Calculated properties

Experiment gives Ge (diamond cubic, Fd-3m) a highest zone-centre phonon of 300.5 cm⁻¹ (300 K, micro-Raman spectroscopy). When germanium (Ge) in R3̄m is calculated with PET-MAD, harmonic (on a structure that the potential relaxed and DFT didn't), the lowest Γ-point optical phonon frequency from a machine-learned potential (negative if imaginary) is -57 1/cm, the MLIP highest zone-center phonon frequency without the non-analytical correction is 289 1/cm, the lowest vibrational wavenumber among modes that double the unit cell (machine-learned force field, negative when imaginary) is -57 1/cm, the wavenumber of the largest imaginary mode from a machine-learned force field (written as negative, 0 if absent) is -57 1/cm and the highest phonon frequency from a machine-learned interatomic potential is 289 1/cm.
We ran r²SCAN+U on CrTiF5 in C2/c and found that its transport spin polarization for the optimal current direction is 0.0 %, its maximum altermagnetic spin splitting is 0.00 eV, its average altermagnetic (AM) splitting of opposite-spin bands is 0.000 eV and its stabilization energy of the best altermagnetic state over the best non-altermagnetic state is -3.6 meV per magnetic atom.
Measurements on O5PV2 (C2/c) find an ordered moment of 1.4 μB (single crystal, for V, 4 K, single-crystal neutron diffraction). Measurements on VP0.5O2.5 (alloy, C2/c) find a saturation moment per atom of 0.0775 μB (2 K, magnetisation). We ran r²SCAN+rVV10 on beta-O₅PV₂ in I4₁/amd and found that its maximum local magnetic moment is 1.90 μB, its μ_0M_s is 0.65 T, its magnitude of the spin polarisation of the Fermi-level density of states is 100 % and its magnetic energy difference ΔE = E_other − EFM (lowest-energy other order) is 4 meV per magnetic atom.
When FrMo₃O₈ in P3̄m1 is calculated with PBEsol, harmonic, the lowest Γ-point optical phonon frequency (PBEsol, negative if imaginary) is 37 1/cm, the GGA-PBEsol frequency of the top Gamma-point phonon excluding the LO shift is 925 1/cm, the minimum phonon wavenumber over wave vectors that double the unit cell (DFT-PBEsol, negative when imaginary) is 29 1/cm, the GGA-PBEsol frequency of the leading phonon instability (negative, 0 if absent) is 0 1/cm, the maximum phonon frequency (PBEsol) is 925 1/cm and the average phonon frequency (PBEsol) is 338 1/cm.
When B₂MgN₂O in Cmc2₁ is calculated with DFT-r2SCAN, the ΔHf is -1.61 eV per atom.
When Al₅Cr₂O₁₂Tl in R3̄ is calculated with r²SCAN+rVV10, the theoretical density is 5.12 g cm⁻³, the energy above the lowest-energy combination of other phases is 59 meV atom⁻¹ and the cohesive energy per atom is 5.94 eV per atom.
When CaCu₂Se₂ in P3̄m1 is calculated with r²SCANh, the calculated minimum direct band gap is 1.85 eV, the theoretical density is 5.51 g cm⁻³ and the energy above the lowest-energy combination of other phases is 12 meV atom⁻¹.
When Ba₄O₂SeTe in P4mm is calculated with r²SCAN+rVV10, the V/N is 30.4 Å^3/atom.
We ran DFT-HSE06 on AlKO₄Ti in P3̄ and found that its calculated minimum direct band gap is 6.65 eV.
When CoGe₂Mn in P2₁ is calculated with DFT-r2SCAN, the V/N is 13.0 Å^3/atom.
When Fe₄GdSi₄ in P4/nmm is calculated with DFT-r2SCAN, the theoretical density is 7.00 g cm⁻³, the energy above the lowest-energy combination of other phases is 20 meV atom⁻¹, the cohesive energy per atom is 5.00 eV per atom and the density of states at the Fermi energy is 0.51 per eV per atom.
We ran DFT-HSE06 on AlCuTe₄Zn₂ in I4̄2m and found that its calculated minimum direct band gap is 2.26 eV.
We ran DD-r²SCANH with spin-orbit coupling on t-zirconium oxide and found that its DD-r2SCANH minimum direct gap minus fundamental gap is 0.10 eV.
When ClF₇Nb₂ in Cm is calculated with r²SCAN+rVV10, the theoretical density is 3.73 g cm⁻³ and the cohesive energy per atom is 5.12 eV per atom.
We ran DFT-PBE on NaIrSn3 in P3121 and found that its ΔHf is -0.15 eV per atom.
We ran DFT-HSE06 on LaO₆Ra₂Re in Fm3̄m and found that its calculated minimum direct band gap is 0.84 eV, its theoretical density is 8.91 g cm⁻³ and its energy above the lowest-energy combination of other phases is -14 meV atom⁻¹.